First-principles data

When MoCoAl10 (R-3) (+1.6% biaxial strain in the (0001) plane) is calculated with GGA-PBEsol, the computed band-gap energy is 0.0 eV.
When Si₃P₄ (P6₃/m) is calculated with RPBE (remark: doubtful: so small a gap may close between the k-points), the computed band-gap energy is 0.0 eV.
When orthorhombic Sr₂Si is calculated with r²SCAN, the computed band-gap energy is 0.6 eV.
We ran r²SCAN on a sheet of TiBr3 (+0.75% uniaxial strain along a shortest lattice vector) (remark: doubtful: the gap is so narrow that the bands may be crossed or inverted) and found that its computed band-gap energy is 0.1 eV.
Experimentally, unstrained SnO (P4/nmm) has a band gap of 0.7 eV (indirect, optical absorption). When α-SnO ((001)-plane biaxial strain: -3.6%, cell clamped out of plane) is calculated with PBE+D3, the computed band-gap energy is 0.0 eV.
Experimentally, GaAs (F-43m) has a band gap of 1.42 eV (zincblende, 297 K, earlier measurement quoted from literature). When zinc-blende GaAs (F4̄3m) is calculated with GGA-PBEsol, the computed band-gap energy is 0.4 eV.
When Sb4STe5 (Pm) (-1.5% uniaxial strain along [001]) is calculated with PBEsol+D3(BJ) (remark: doubtful: the gap is so narrow that the bands may be crossed or inverted), the computed band-gap energy is 0.1 eV.
When TaW₆Mo (P2/m) ((001) in-plane biaxial strain of -2%) is calculated with WC, the computed band-gap energy is 0.0 eV.
When HfSSe (P3m1) (uniaxial strain ∥ [0001]: -1.5%) is calculated with HSE06@PBE, the computed band-gap energy is 1.4 eV.
As measured, unstrained WS2 (P63/mmc) has a band gap of 1.35 eV (indirect). We ran PBE0 on WS₂ (P6₃/mmc) (uniaxial strain ∥ [112̄0]: +1%) and found that its computed band-gap energy is 2.1 eV.
When Mg0.2Zn0.8O (alloy, wurtzite, P63mc) is measured, the optical gap is 3.75 eV (film, 300 K, nominal composition, Mg fraction 0.1725 by EDX, Tauc plot of absorption). We ran r²SCAN on ordered Mg₀.₂Zn₀.₈O (I4̄m2) (uniaxial strain ∥ [001]: -0.75%) and found that its computed band-gap energy is 1.6 eV.
When NaLaTi₂O₆ (P4/mmm) is calculated with LDA, the computed band-gap energy is 1.9 eV.
In the lab, Zr2N2S (P63/mmc) shows an optical gap of 2.9 eV (film, nanostructure, 99 nm, ellipsometry). When Zr₂N₂S (P6₃/mmc) (uniaxial strain ∥ [11̄00]: -3%) is calculated with LDA, the computed band-gap energy is 0.5 eV.
When a 2D sheet of HfSe₂ is calculated with HSE06, the computed band-gap energy is 1.3 eV.
Measurements on Ta2O5 (phase not stated) find a band gap of 3.85 eV (crystalline). When Ta2O5 (Pmmn) is calculated with HSE06@PBE, the computed band-gap energy is 4.1 eV.
We ran r²SCAN on TiVO3 (R3c) (+2% biaxial strain in the (10-10) plane, other dimensions held) and found that its computed band-gap energy is 0.5 eV.
In the lab, unstrained SrCu2As2 (I4/mmm) shows a band gap of 0 eV (metallic, no gap). When SrCu₂As₂ (P3̄m1) ((0001) in-plane biaxial strain of -1.2%) is calculated with GGA-PBEsol, the computed band-gap energy is 0.0 eV.
When PtN₆H₁₂O₄ (C2/m) is calculated with LDA (remark: doubtful: the cells may be in different spin or electronic states, so their differences needn't come from the stated change), the computed band-gap energy is 0.2 eV.
Measurements on unstrained AgCl (Fm-3m) find a band gap of 3.2 eV (indirect). We ran HSE06@PBE on B1 AgCl (lattice fixed to that of NaCl) and found that its computed band-gap energy is 2.4 eV.
As measured, TiO2 (phase not stated) has a band gap of 3.03 eV (0 K, direct). When TiO2 (P42/nmc) is calculated with PBE0, the computed band-gap energy is 4.7 eV.
We ran HSEsol on dolomite-type MgB₂SnO₆ and found that its computed band-gap energy is 5.3 eV.
We ran r²SCAN+D3(BJ)-ATM+SOC on Sn2SSe2Te (P3m1) and found that its computed band-gap energy is 0.0 eV.
Measurements on PbS (Fm-3m) find a band gap of 0.41 eV (bulk). We ran HSE06 on PbS (P6₃mc) and found that its computed band-gap energy is 2.1 eV.
In the lab, unstrained ZnS (P63mc) shows a band gap of 3.87 eV. We ran HSE06@PBE on hexagonal ZnS ((101̄0) in-plane biaxial strain of +1%) and found that its computed band-gap energy is 3.1 eV.
When AlYO3 (P3m1) is calculated with GGA-PBEsol, the computed band-gap energy is 2.9 eV.
When Ca₂ZrTiO₆ (P4/mmm) (lattice fixed to that of Pb₂ZrTiO₆) is calculated with PBE0, the computed band-gap energy is 4.6 eV.
We ran PBE+D3 on MgZn₅O₆ (P4̄m2) (uniaxial strain ∥ [100]: +0.75%) and found that its computed band-gap energy is 0.9 eV.
When CuCo₂Ni (P3m1) is calculated with GGA-PBE, the computed band-gap energy is 0.0 eV.
We ran rev-vdW-DF2 on Sn₄ZnS₅ (I4/mmm) (at 3 gigapascals) and found that its computed band-gap energy is 0.0 eV.
When W₂MoSi₆ (C222) is calculated with HSE03, the computed band-gap energy is 0.2 eV.
We ran SCAN on In5PAs4 (I-4) (-3% uniaxial strain along [100]) and found that its computed band-gap energy is 0.2 eV.
When Ga₂NP (P3m1) (P3m1 chemical order, 25% hetero-pairs) is calculated with GGA-PBE, the computed band-gap energy is 0.0 eV.